Computed values

revPBE gives Cd<sub>2</sub>MnO<sub>4</sub> (Fmmm) (at 5 gigapascals) a largest spin moment on one atom of 2.202 μB.
DFT (PBE) predicts that Ag<sub>2</sub>Au<sub>7</sub>Sn<sub>3</sub> (P3m1) has a density of states within about 0.4 eV of the Fermi level of 0.245 states/eV per atom.
DFT (PBE) predicts that Hf<sub>3</sub>V<sub>2</sub>CN<sub>4</sub> (R3m) (remark: doubtful: the run may have ended in a false, metastable or unconverged electronic or spin state) has a net magnetic moment of 0.07 μB/atom.
r2SCAN+D3(BJ)-ATM predicts that cubic perovskite sodium magnesium fluoride has a volume of 11.6 Å³/atom. Experimentally, NaMgF3 (Pnma) has a volume of 11.21 Å³/atom (200 K, diffraction).
SevenNet-l3i5 (machine-learned potential) gives Ba<sub>3</sub>Si<sub>6</sub>N<sub>4</sub>O<sub>9</sub> (P3) ((0001) plane strained biaxially by +1.5%) a volume of 14.8 Å³/atom.
mBJ gives MgZnGe<sub>2</sub>O<sub>6</sub> (R3) a hole mass (harmonic mean over directions) of 2.268 m_e.
EAM (force field) predicts that Ta2WMo2 (Fmmm) (-1.5% biaxial strain in the (001) plane) has a volume of 16.3 Å³/atom.
MACE-MPA-0 (machine-learned potential) predicts that ZnCuRh<sub>4</sub>O<sub>8</sub> (F-43m) has a bulk modulus of 158 GPa.
optB88-vdW gives AgAl<sub>5</sub>S<sub>8</sub> (F-43m) a mean electron effective mass of 0.21 m_e.
MACE-MPA-0 (machine-learned potential) predicts that gadolinium scandate (P3m1) has a volume of 13.0 Å³/atom. In the lab, GdScO3 (Pnma) shows a volume of 12.47 Å³/atom (diffraction).
DFT (PBE) predicts that ZrTi<sub>3</sub>Si<sub>4</sub> (Cmc2<sub>1</sub>) ((100) plane strained biaxially by -3%) has a density of states within about 0.4 eV of the Fermi level of 0.372 states/eV per atom, an energy relative to the unstrained cell of 25.45 meV/atom and a mean in-plane stress, positive in tension of -9.147 GPa.
SevenNet-0 (machine-learned potential) predicts that Zn4InScO7 (P63/mmc) has an elastic constant C44 of 39.47 GPa.
r2SCAN meta-GGA predicts that Hf<sub>5</sub>NbC<sub>6</sub> (C2/m) ((001) plane strained biaxially by -1.2%) has a density of states within about 0.4 eV of the Fermi level of 0.164 states/eV per atom, an energy relative to the unstrained cell of 6.849 meV/atom and a mean in-plane stress, positive in tension of -7.503 GPa.
WC predicts that InAgCu<sub>2</sub> (P-3m1) (remark: doubtful) has a density of states within about 0.2 eV of the Fermi level of 0.296 states/eV per atom.
AM05+U predicts that titanium bismuth scandium oxide (TiBiSc2O6) (R32, no. 155) (under 2 GPa) has a largest spin moment on one atom of 0.400 μB.
r2SCAN meta-GGA predicts that brannerite-type cadmium metavanadate (remark: doubtful: it includes the strain energy of another functional's geometry) has a formation energy of -2.29 eV/atom.